DFT results

1. orthorhombic Pd₇Se₄ [P2₁2₁2, no. 18]: r²SCAN+rVV10, from the optical spectrum conduction-electron plasma energy 2.30 eV
2. hexagonal HgTi₃N₂ [P6₃/mmc, no. 194]: r²SCAN, from the optical spectrum conduction-electron plasma energy 2.46 eV
3. rhombohedral In₃Te₄ [R-3m, no. 166]: r²SCAN, from the optical spectrum conduction-electron plasma energy 3.20 eV
4. Th2PtAs2 [P63/mmc]: r²SCAN, from the optical spectrum conduction-electron plasma energy 1.97 eV
5. Sc6O [P-31m]: r²SCAN+rVV10, from the optical spectrum conduction-electron plasma energy 1.64 eV
6. orthorhombic Ta₂NbWS₈ [Imm2, no. 44]: r²SCAN, from the optical spectrum conduction-electron plasma energy 2.50 eV
7. V₅SiB₂ T2 phase, wavelength: 430, thickness: 10: r²SCAN, from the optical spectrum conduction-electron plasma energy 3.04 eV
8. monoclinic V₅C₂ [C2/c, no. 15]: r²SCAN, from the optical spectrum conduction-electron plasma energy 2.14 eV
9. CaF2-type nickel disilicide, wavelength: 555, thickness: 10: PBEsol, from the optical spectrum conduction-electron plasma energy 5.54 eV; vs expt.: plasma energy 4.6 eV
10. rhombohedral Ti₄MoC₄N [R-3m, no. 166]: r²SCAN+rVV10, from the optical spectrum conduction-electron plasma energy 4.19 eV
11. tetragonal NiCuAl [P4mm, no. 99]: r²SCAN, from the optical spectrum conduction-electron plasma energy 6.30 eV
12. tetragonal Ag₂BiCuSe₄ [I-4, no. 82]: r²SCAN, from the optical spectrum conduction-electron plasma energy 2.18 eV
13. cubic Ho₃SnN [Pm-3m, no. 221], wavelength: 633, thickness: 10: PBEsol, from the optical spectrum conduction-electron plasma energy 4.27 eV
14. Nb5Cu4Si4 [I4/m]: r²SCAN, from the optical spectrum conduction-electron plasma energy 2.53 eV
15. orthorhombic Nb₅Co [Cmmm, no. 65]: r²SCAN+rVV10, from the optical spectrum conduction-electron plasma energy 5.88 eV
16. cubic Fe₇Co [Im-3m, no. 229]: r²SCAN, from the optical spectrum conduction-electron plasma energy 6.22 eV
17. monoclinic Ti₄CO₅ [C2/m, no. 12]: r²SCAN+rVV10, from the optical spectrum conduction-electron plasma energy 2.53 eV
18. hexagonal AlHf₄N₃ [P6₃/mmc, no. 194], wavelength: 555, thickness: 200: PBEsol, from the optical spectrum conduction-electron plasma energy 2.88 eV
19. tetragonal Fe₂Zn₃ [I4/mmm, no. 139]: r²SCAN, from the optical spectrum conduction-electron plasma energy 6.59 eV
20. tetragonal NdPtGa₃ [I-4m2, no. 119]: r²SCAN, from the optical spectrum conduction-electron plasma energy 5.12 eV
21. rhombohedral La₂SI₂ [R-3m, no. 166]: r²SCAN, from the optical spectrum conduction-electron plasma energy 1.59 eV
22. tetragonal MnCo₅Ga₂ [I4/mmm, no. 139]: r²SCAN, from the optical spectrum conduction-electron plasma energy 5.13 eV
23. Hf3Fe8Ga [R3m], wavelength: 633, thickness: 10: r²SCAN, from the optical spectrum conduction-electron plasma energy 2.74 eV
24. Cr3Si-type V₃Ge: r²SCAN, from the optical spectrum conduction-electron plasma energy 3.53 eV
25. monoclinic Ca₄Au₅Ge₃ [Pm, no. 6]: r²SCAN, from the optical spectrum conduction-electron plasma energy 3.01 eV
26. L12 Fe₃Ga [Pm-3m, no. 221]: r²SCAN, from the optical spectrum conduction-electron plasma energy 3.69 eV
27. orthorhombic Hf₂Pt₃ [Cmcm, no. 63]: r²SCAN+rVV10, from the optical spectrum conduction-electron plasma energy 4.30 eV
28. cubic HfTa₃C₄ [Pm-3m, no. 221]: r²SCAN, from the optical spectrum conduction-electron plasma energy 7.43 eV
29. TmCr4Al8 [I4/mmm]: r²SCAN, from the optical spectrum conduction-electron plasma energy 2.19 eV
30. orthorhombic Ni₄InSb [Cmcm, no. 63]: r²SCAN+rVV10, from the optical spectrum conduction-electron plasma energy 3.28 eV
31. monoclinic Li₃Ni₄TiO₈ [C2/m, no. 12]: r²SCAN, from the optical spectrum conduction-electron plasma energy 1.31 eV
32. cubic Lu₆Zn₂₃ [Fm-3m, no. 225]: r²SCAN, from the optical spectrum conduction-electron plasma energy 3.40 eV